Simulation summary

With PBEsol+DMFT, we obtain for CuO in P42/mmc, No. 131 (+0.75% (110) biaxial strain) a largest lasting moment of a d shell in the paramagnet of 0.833 μB and a largest instantaneous moment of a d shell of 0.937 μB.
With r2SCAN, we obtain for Mg3GaSn4 in Pmmm (-0.5% biaxial strain in the (001) plane) a density of states within about 0.2 eV of the Fermi level of 0.401 states/eV per atom.
Calculations on Pd6TiSc in P4/mmm, No. 123 ((001) plane strained biaxially by +2%, remaining dimensions unchanged) with r2SCAN yield a mean distance to the nearest neighbour of 2.781 Å, a shortest distance from Ti to its first shell of neighbours of 2.762 Å and a longest distance from Ti to its first shell of neighbours of 2.840 Å.
Calculations on PdRu2Co in P4/mmm, No. 123 with MACE-MPA-0 (machine-learned potential) yield an energy of formation of 0.21 eV per atom.
With CHGNet 0.3.0 (machine-learned potential), we obtain for TlU2Se6 in Immm, No. 71 (+1.2% (001) biaxial strain) (remark: doubtful: it relaxed to a cell whose proportions differ from the given one's by over 8%) a volume of 27.7 Å³ per atom. Experimentally, unstrained TlU2Se6 (Immm) has a volume of 26.97 Å³/atom (100 K, diffraction).
Calculations on Zn4CdSe4Te in R3m, No. 160 (+1% (0001) biaxial strain) with r2SCAN yield a calculated smallest direct gap of 0.278 eV.
With HSE06, we obtain for Zn2SrTl2S4 in C2/m, No. 12 a calculated smallest direct gap of 2.710 eV.
With PBEsol, we obtain for BiIn2Cu2Co2Sb in P1, No. 1 (P1-ordered, unlike-pair fraction 50%) an energy of formation of 0.09 eV per atom.
With LDA (VWN), we obtain for BiGaAu6 in Pmm2, No. 25 a calculated band gap of 0.00 eV.
With vdW-DF2, we obtain for C4H4N6S2 in C2/c, No. 15 (under an applied pressure of 8 GPa) a calculated smallest direct gap of 3.040 eV.
With HSE06, we obtain for Cs2IrCl2Br4 in I4/mmm a largest spin moment on one atom of 0.720 μB.
Calculations on IrBa in Pnma, No. 62 with PBEsol yield a density of states within about 0.2 eV of the Fermi level of 0.451 states/eV per atom and an energy relative to the R-3m structure of 43.17 meV/atom.
With r2SCAN, we obtain for Ca2C3 in Pnnm, No. 58 a mean electron mass of 0.71 electron masses.
With PBEsol, we obtain for Sn4AuNi2 in R-3m, No. 166 (+2.4% (11-20) biaxial strain) a volume of 19.9 Å³ per atom.
With PBEsol, we obtain for MnMgBaO4 in I4mm, No. 107 (remark: doubtful: it relaxed to a cell whose proportions differ from the given one's by over 8%) a hole mass (harmonic mean over directions) of 1.846 m_e and a largest spin moment on one atom of 2.553 μB.
Calculations on ZnCd3MgS3Se2 in Cm, No. 8 (Cm-ordered, unlike-pair fraction 37%) with HISS yield a calculated band gap of 2.69 eV.